First-principles data

At the PET-OMat-S+D3(BJ) (machine-learned potential) level, rhombohedral ordered Ga0.2Al0.8P in R3m, rhombohedral shows a formation energy of -0.54 eV atom⁻¹.

At the DFT-PBE level, trigonal Bi3GaIn2 in P3m1, trigonal shows a formation energy of 0.02 eV atom⁻¹.

According to rSCAN, tetragonal CrMn2NSc in P4/mmm, tetragonal (remark: doubtful: it includes the strain energy of another functional's geometry) has a formation energy of -0.13 eV atom⁻¹.

According to vdW-DF-C09, orthorhombic Ge2O8SiSn in Imm2, orthorhombic (remark: doubtful: it includes the strain energy of another functional's geometry) has a formation energy of -2.08 eV atom⁻¹.

At the PET-OMat-S (machine-learned potential) level, rhombohedral CSi11 in R3, rhombohedral shows a formation energy of 0.09 eV atom⁻¹.

According to WC, hexagonal As2PbSn in P-6m2, hexagonal (remark: doubtful: it includes the strain energy of another functional's geometry) has a formation energy of 0.09 eV atom⁻¹.

At the DFT-PBEsol level, monoclinic Ge2Hf3O16Zr3 in C2, monoclinic (remark: doubtful: it includes the strain energy of another functional's geometry) shows a formation energy of -3.16 eV atom⁻¹.

At the MACE-MPA-0+D3(BJ) (machine-learned potential) level, tetragonal Al2LaLuO6 in I-42m, tetragonal shows a formation energy of -3.55 eV atom⁻¹.

According to PET-OMat-S (machine-learned potential), rhombohedral Fe3Mn in R-3m, rhombohedral has a formation energy of 0.05 eV atom⁻¹.

At the PET-OMAD-S (machine-learned potential) level, cubic ordered BeTe0.75Se0.25 in P-43m, cubic shows a formation energy of -0.44 eV atom⁻¹.

At the PET-OMat-S (machine-learned potential) level, tetragonal AlGaIn2Sb4 in I-4, tetragonal shows a formation energy of -0.12 eV atom⁻¹.

At the DFT-r2SCAN level, trigonal Au2H8SiZn in P3m1, trigonal (remark: doubtful: it includes the strain energy of another functional's geometry) shows a formation energy of 0.42 eV atom⁻¹.

According to DFT (LDA), Cs2RbPb3I9 in P-3m1 has a formation energy of -1.27 eV atom⁻¹.

At the DFT-PBE level, tetragonal CuMnP in P4/nmm, tetragonal shows a formation energy of -0.26 eV atom⁻¹.

At the PBE+D3(BJ) level, orthorhombic Au2CNa4Se in Amm2, orthorhombic shows a formation energy of -0.13 eV atom⁻¹.

At the DFT-PBEsol level, monoclinic As3Ga2In4P3 in Cm, monoclinic shows a formation energy of -0.23 eV atom⁻¹.

According to optB88-vdW, trigonal Cu2Ga2SSe3 in P3m1, trigonal has a formation energy of -0.28 eV atom⁻¹.

At the DFT-r2SCAN level, trigonal Cd6Se5Te in P3m1, trigonal shows a formation energy of -0.72 eV atom⁻¹.

At the PET-OMat-S (machine-learned potential) level, a 2D sheet of BiCd2I shows a formation energy of -0.17 eV atom⁻¹.

According to DFT-PBE, orthorhombic MoO9W2 in Cmmm, orthorhombic (remark: doubtful: it includes the strain energy of another functional's geometry) has a formation energy of -2.02 eV atom⁻¹.

At the PET-OMat-S (machine-learned potential) level, tetragonal AuIn in P4/mmm, tetragonal (initially P4/mmm) shows a formation energy of -0.13 eV atom⁻¹. In experiments on AuIn (phase not stated), the formation enthalpy is -10.8 kcal/mol (298.15 K).

According to DFT-PBEsol, lacunar spinel AlMo4S8 in F-43m, cubic has a formation energy of -0.94 eV atom⁻¹.

According to SevenNet-l3i5 (machine-learned potential), tetragonal EuNaZn2 in P4/mmm, tetragonal (remark: not the ground state) has a formation energy of -0.06 eV atom⁻¹.

At the PET-OMAD-S (machine-learned potential) level, InB4AlSb6 in Cm shows a formation energy of 0.40 eV atom⁻¹.

At the DFT-PBEsol level, Zn4ZrP2As2 in P4/mmm shows a formation energy of -0.27 eV atom⁻¹.

According to DFT (LDA), Li2MgPb in Fm-3m (remark: doubtful: it includes the strain energy of another functional's geometry) has a formation energy of -0.33 eV atom⁻¹.

According to DFT-PBE, tetragonal O9Pb3Ti2Zr in P4/mmm, tetragonal has a formation energy of -2.29 eV atom⁻¹.

According to DFT-r2SCAN, trigonal AlCu2GaO4 in P-3m1, trigonal (remark: doubtful: it includes the strain energy of another functional's geometry) has a formation energy of -1.93 eV atom⁻¹.

According to DFT-PBE, cubic silicon nitride (remark: doubtful) has a formation energy of -0.95 eV atom⁻¹. Measurements on it find a formation enthalpy of -776 kJ/mol (powder, oxide melt drop solution calorimetry).

At the PET-OMat-S (machine-learned potential) level, monoclinic Al5Mo3Ru3 in Cm, monoclinic shows a formation energy of -0.20 eV atom⁻¹.

At the RPBE level, cubic Au2InLu in Fm-3m, cubic shows a formation energy of -0.65 eV atom⁻¹.

At the PET-MAD-S 1.6 (machine-learned potential) level, cubic potassium thioantimonate (K3SbS4) in I-43m, cubic shows a formation energy of -1.09 eV atom⁻¹.